Simulation summary

formula, symmetry, case, functional, remark, highest Γ-point phonon frequency [cm-1], expt.
B1 lanthanum monoantimonide, -, (001)-plane biaxial strain: +1.5%, PET-OMat-S (machine-learned potential), without LO-TO splitting, 114, -
Si2GeSn, "Pm, #6", (010)-plane biaxial strain: +3%, PET-MAD-S 1.6 (machine-learned potential), without LO-TO splitting, 426, -
Cu2O, Pn-3m, -, DFT-PBE, without LO-TO splitting, 609, highest zone-centre phonon = 79 meV (Γ4- (Γ15-) mode)
PtTe2, -, sheet, revPBE, without LO-TO splitting, 172, -
β-GaS, P63/mmc, +1.5% biaxial strain in the (0001) plane, DFT (LDA), without LO-TO splitting, 359, "unstrained GaS (hexagonal layered, P63/mmc): highest zone-centre phonon = 360 cm⁻¹ (300 K, Raman spectroscopy)"
CuAu-ordered GaInP2, "P-4m2, #115", -, DFT-PBEsol, without LO-TO splitting, 337, "GaInP2 (alloy, F-43m): highest zone-centre phonon = 372 cm⁻¹ (infrared transmission)"
β1-ZnNi, -, (001)-plane biaxial strain: -0.8%, PET-OMAD-S (machine-learned potential), without LO-TO splitting, 267, -
half-Heusler titanium cobalt antimonide, "F-43m, #216", (111)-plane biaxial strain: -2%, DFT-PBEsol, without LO-TO splitting, 280, "unstrained TiCoSb (half-Heusler, F-43m): highest zone-centre phonon = 264 cm⁻¹ (300 K, Raman spectroscopy)"
TaZrN2, "P-6m2, #187", [11-20] axis strained uniaxially by -1.5%, PET-MAD-S 1.6 (machine-learned potential), without LO-TO splitting, 701, -
TaNbTe8, P422, -, DFT-PBEsol, without LO-TO splitting, 220, -
AuRbSe, "Cmcm, #63", "(001) in-plane biaxial strain of +4.5%, no out-of-plane cell relaxation", DFT-PBEsol, without LO-TO splitting, 233, -
CsCl-type AlIr, -, [111] axis strained uniaxially by -3%, MACE-MPA-0 (machine-learned potential), without LO-TO splitting, 317, -